Calculated properties

compound; space group; functional; volume per atom [Å³/atom]; experimental value
As2S3; Pnma; HSE06+D3; 20; As2S3 (P21/c): volume 23.14 Å³/atom (diffraction)
cubic Ag3AuTe2; I4132, #214; r²SCAN+rVV10; 23; volume 23.37 Å³/atom (diffraction)
CsCl-type MgPd; Pm-3m, #221; DFT-r2SCAN; 16; volume 15.78 Å³/atom (diffraction)
orthorhombic La3NS3; Pnma, #62; DFT-r2SCAN; 24; -
tetragonal Ca2LaCuF8; I4/mmm, #139; DFT-r2SCAN; 14; -
orthorhombic SrCa2Ag4; Immm, #71; DFT-r2SCAN; 27; -
orthorhombic CsTlHg2Se4; I222, #23; DFT-HSE06; 37; -
MnSc2O4; Fd-3m; r²SCAN+U; 12; -
orthorhombic Ba2CaBi2; Cmc21, #36; DFT-r2SCAN; 44; -
Bi2MgO4; C2/m; DFT-r2SCAN; 15; -
scheelite-type PbMoO4; -; r²SCAN+rVV10; 15; volume 14.90 Å³/atom (diffraction)
CdSiAsP; I212121; r²SCAN+rVV10; 22; -
tetragonal Ag3PSe4; I-42m, #121; r²SCAN+rVV10; 25; -
cubic AgTaO3; Pm-3m, #221; DFT-r2SCAN; 12; AgTaO3 (R3c): volume 12.10 Å³/atom (diffraction)
orthorhombic NiP; Pbca, #61; r²SCAN+rVV10; 12; volume 12.72 Å³/atom (diffraction)
triclinic Ta2Te9; P-1, #2; r²SCAN+rVV10; 33; -